First-principles data

Calculations on Ba2AuAs (space group #225) with WC (remark: without LO-TO splitting) yield a top zone-centre optical mode of 118 cm-1.
With PET-OMat-S (machine-learned potential), we obtain for HfRhPtAl (space group #119) (remark: without LO-TO splitting) a top zone-centre optical mode of 279 cm-1.
With PBEsol, we obtain for TaZrCrRu (space group #99) (same cell size and shape as TaNbCrRu) (remark: without LO-TO splitting) a top zone-centre optical mode of 286 cm-1.
Calculations on BaCaS2 (space group #166) with PBEsol (remark: without LO-TO splitting) yield a top zone-centre optical mode of 245 cm-1.
With PBEsol, we obtain for Ti4AsSiN2 (space group #187) (remark: without LO-TO splitting) a top zone-centre optical mode of 587 cm-1.
Calculations on CdMgO2 (space group #194) with PBEsol (remark: without LO-TO splitting) yield a top zone-centre optical mode of 821 cm-1.
Calculations on CrPdNi4 (space group #216) with r²SCAN (remark: not the ground state; without LO-TO splitting) yield a top zone-centre optical mode of 374 cm-1.
Calculations on Pb4Cd2S3Se3 (space group #12) with PBEsol (remark: without LO-TO splitting) yield a top zone-centre optical mode of 212 cm-1.
Calculations on Nb2CuC (space group #166) with r²SCAN (remark: without LO-TO splitting) yield a top zone-centre optical mode of 629 cm-1.
Calculations on HfTiSi (space group #139) with r²SCAN (remark: without LO-TO splitting) yield a top zone-centre optical mode of 351 cm-1.
With r²SCAN, we obtain for LuTaS4 (space group P2/c) (remark: without LO-TO splitting) a top zone-centre optical mode of 436 cm-1.
With PET-OMat-S (machine-learned potential), we obtain for La3ScS (space group #221) (remark: without LO-TO splitting) a top zone-centre optical mode of 323 cm-1.
With Stillinger-Weber (force field), we obtain for CdHg2Zn2Te5 (space group #160) (remark: without LO-TO splitting) a top zone-centre optical mode of 264 cm-1.
With CHGNet 0.3.0 (machine-learned potential), we obtain for ilmenite-type lithium niobate (space group #148) ((11-20) biaxial strain, ε∥ = +2%, ε⊥ = 0) (remark: without LO-TO splitting) a top zone-centre optical mode of 706 cm-1. When unstrained LiNbO3 (R-3) is measured, the highest zone-centre phonon is 738 cm⁻¹ (powder, Raman scattering).
With PBEsol, we obtain for RbInSe (space group #63) (ε_[010] = +2%, uniaxial) (remark: without LO-TO splitting) a top zone-centre optical mode of 177 cm-1.
With r²SCAN, we obtain for AgCuAl2S4 (space group #121) (remark: without LO-TO splitting) a top zone-centre optical mode of 453 cm-1.
Calculations on Ta2BeCo3 (space group #166) with PBEsol (remark: without LO-TO splitting) yield a top zone-centre optical mode of 568 cm-1.
Calculations on TaZrCGe (space group #187) with PBEsol (remark: without LO-TO splitting) yield a top zone-centre optical mode of 611 cm-1.
Calculations on scandium digermanide (ScGe2) (space group #63) with PBEsol (remark: without LO-TO splitting) yield a top zone-centre optical mode of 278 cm-1.
With HSE06, we obtain for Pb2MgCrO6 (space group #87) (remark: without LO-TO splitting) a top zone-centre optical mode of 767 cm-1.
With LDA, we obtain for B2 cesium iodide (at 0.5 gigapascals) (remark: without LO-TO splitting) a top zone-centre optical mode of 74 cm-1. As measured, CsI (Pm-3m) at ambient pressure has a highest zone-centre phonon of 63.71 cm⁻¹ (measured phonon dispersion).
With r²SCAN, we obtain for D022 TaPt3 (space group I4/mmm) (remark: without LO-TO splitting) a top zone-centre optical mode of 170 cm-1.
With HSE06, we obtain for Pb2CdS3 (space group Immm) (+4.5% biaxial strain in the (001) plane, other dimensions held) (remark: without LO-TO splitting) a top zone-centre optical mode of 213 cm-1.
With vdW-DF2, we obtain for Zn3Te2Se (space group Immm) (remark: without LO-TO splitting) a top zone-centre optical mode of 102 cm-1.
With r²SCAN, we obtain for SrGaSn3 (space group #107) (remark: without LO-TO splitting) a top zone-centre optical mode of 184 cm-1.
Calculations on AuPbBi (space group P3m1) (on the lattice of AuSnBi) with HSE06 (remark: without LO-TO splitting) yield a top zone-centre optical mode of 126 cm-1.
Calculations on alpha′-Ag3In (ε_[111] = -0.5%, uniaxial) with WC (remark: doubtful: the k-mesh, or the interpolation on it, may be too coarse; without LO-TO splitting) yield a top zone-centre optical mode of 166 cm-1.
Calculations on CaZr2SO8 (space group #65) with r²SCAN (remark: doubtful: two programs disagree under PBEsol; without LO-TO splitting) yield a top zone-centre optical mode of 837 cm-1.
Calculations on cesium auride (CsAu) (space group #225) with PET-OMAD-S (machine-learned potential) (remark: without LO-TO splitting) yield a top zone-centre optical mode of 56 cm-1.
With rVV10, we obtain for In4S3SeTe2 (space group #160) (remark: without LO-TO splitting) a top zone-centre optical mode of 248 cm-1.
Calculations on In2AlGaTe4 (space group #121) with r²SCAN (remark: without LO-TO splitting) yield a top zone-centre optical mode of 315 cm-1.
Calculations on stannite Cu2HgSiTe4 (space group #121) ((110) biaxial strain, ε∥ = +3%, ε⊥ = 0) with PBEsol (remark: without LO-TO splitting) yield a top zone-centre optical mode of 321 cm-1.